According to PBEsol, AlBN₂ in Pmc2₁ has a G_VRH of 168.1 GPa, a Young's modulus (Voigt–Reuss–Hill average) of 416.7 GPa, a Poisson's ratio (Hill) of 0.240, a Vickers hardness (empirical model) of 25.38 GPa and a polycrystalline longitudinal sound velocity of 12.03 km/s.
At the r²SCAN+D3(BJ) level, HfSSe in P3m1 shows a D_calc of 6.756 g/cm^3, a nearest-neighbor distance averaged over all atoms of 2.612 angstrom, a unit cell dimension a of 3.588 angstrom, a unit-cell parameter c of 25.52 angstrom and an average distance from the Hf site to its 6 nearest neighbors of 2.623 angstrom.
At the DD-PBE0 level, AgZnHgI₅ (silver zinc mercury iodide) in P1 shows a calculated band-gap energy of 3.31 eV.
At the PBEsol+D3(BJ) level, Ba2AgAs in R-3m shows a calculated min. direct gap of 0.757 eV.
At the r2SCAN level, BiAsO4 in I41/a (-1.5% biaxial strain in the (110) plane) (remark: doubtful: two programs disagree under PBEsol) shows a minimum first-shell distance around As of 1.694 angstrom.
According to HLE17, Ca₃Mg₂Cu₂As₄ (calcium magnesium copper arsenide) in P3̄m1 has a harmonic mean of the directional hole effective masses of 0.185 m0.
At the PBEsol+DMFT level, CuAlO2 in C2/m shows a max. long-lived d moment (PM state) of 0.000 μB and a largest instantaneous d-shell moment m_inst of 0.363 μB.
According to EAM (force field), the Ti-Ag compound TiAg₃ in I4/mmm has a largest normal-mode wavenumber at the simulation cell's Brillouin-zone center of 223.0 1/cm.
According to SevenNet-0 (machine-learned potential), BaRuNiGe₂ (barium ruthenium nickel germanide) in I4̄m2 (remark: doubtful: it relaxed to a cell whose proportions differ from the given one's by over 8%) has a minimum optical phonon frequency ω_min at the Γ point (imaginary modes negative) of 74.90 1/cm.
At the LDA level, the Co-Sn compound Co₈Sn in I4/mmm (remark: doubtful: it includes the strain energy of another functional's geometry) shows a formation energy from the elements of 0.10 eV/atom.
At the r2SCAN level, SrCaMgPAs in Cmc2₁ (remark: without LO-TO splitting) shows a highest optical phonon frequency at Γ of 338 1/cm.
At the rVV10 level, Hf2TiS2Se4 in P3m1 (remark: without LO-TO splitting) shows a highest optical phonon frequency at Γ of 313 1/cm.
At the r2SCAN level, Cs₂Li₂OIBr in I4mm shows a minimum optical phonon frequency ω_min at the Γ point (imaginary modes negative) of -303.0 1/cm, a one-third of the trace of the high-frequency dielectric tensor of 3.314, a polarization-averaged long-wavelength refractive index of 1.820 and a double refraction (n_e − n_o) of 0.086.
According to CHGNet 0.3.0 (machine-learned potential), Sc2HfWO in P4/mmm has a C44 of 37.22 GPa, a Poisson's ratio (Hill) of 0.400, a polycrystalline longitudinal sound velocity of 4.133 km/s, a v_t (polycrystal) of 1.685 km/s and a Debye temperature from elastic wave velocities of 219.8 K.
At the PBEsol level, Co6N in P-31m shows a B_0 of 236 GPa.
According to rVV10, the Hf-Ni-Al compound Hf₄NiAl in I422 has a formation energy from the elements of -0.26 eV/atom.
At the PBEsol level, BaIn₂Te₃Se in C2 shows an average electron effective mass of 0.25 m0.
According to evGW0@r²SCAN, Na2K3Br5 in C2/m has a calculated min. direct gap of 7.238 eV.
At the PET-OMat-S (machine-learned potential) level, RuNiAl2 in Fm-3m shows a formation energy from the elements of -0.68 eV/atom.
According to PBEsol, the Ti-V-Sn compound Ti₂VSn in P4/mmm has a V/N of 16.5 Å³/atom.
At the PBEsol level, ZrTa3C4 in Cmmm shows a DOS near E_F (about ±0.2 eV) of 0.297 states/eV per atom.
According to PBEsol, LiAlSe₂O₈ in C2/m (remark: without LO-TO splitting) has a highest optical phonon frequency at Γ of 971 1/cm.
At the PBEsol+D3 level, KAuH2 in R-3m shows a V/N of 19.6 Å³/atom.
According to r²SCAN+rVV10, Sn₂TiS₅Se in Cm has an average distance from the Sn site to its 6 nearest neighbors of 2.573 angstrom.
At the DD-RSH-CAM level, Sr₃Ga₃Ge₂SbO₁₄ in P321 ((0001) plane strained biaxially by +3%, remaining dimensions unchanged) shows a calculated band-gap energy of 6.78 eV.
According to HISS, Sr₂SnO₃F₂ in P4/nmm has a calculated min. direct gap of 5.171 eV.
At the HSE06 level, Rb₂NbCl₃F in Immm shows a formation energy from the elements of -1.69 eV/atom.
Experimentally, unstrained GaAs (F-43m) has a highest zone-centre phonon of 267.5 cm⁻¹ (zone-centre TO phonon). According to r2SCAN, zinc-blende GaAs in F-43m (+2.25% shear strain between [001] and [110]) (remark: without LO-TO splitting) has a highest optical phonon frequency at Γ of 268 1/cm.
Experiment gives unstrained AlN (wurtzite, P63mc) a band gap of 5.9 eV (300 K). According to DD-r²SCANH, aluminum nitride (-0.8% biaxial strain parallel to (112̄0)) has a calculated min. direct gap of 6.630 eV.
At the PBEsol+DMFT level, the Li-Rh-Al compound LiRh₂Al in Fm3̄m shows a max. long-lived d moment (PM state) of 0.059 μB, a largest instantaneous d-shell moment m_inst of 1.110 μB and a m*/m_band of 1.122.
According to PBEsol, sodium selenoantimonate in I4̄2m has a minimum optical phonon frequency ω_min at the Γ point (imaginary modes negative) of 28.46 1/cm, a one-third of the trace of the high-frequency dielectric tensor of 4.377, a polarization-averaged long-wavelength refractive index of 2.092 and a double refraction (n_e − n_o) of 0.082.
At the vdW-DF3-opt1 level, Rb₃Sc₃TeSe₅ in Cm (remark: doubtful: it includes the strain energy of another functional's geometry) shows an energy relative to the composition-weighted average of RbScTe₂ and RbScSe₂ in their R3̄m forms of 10.30 meV/atom.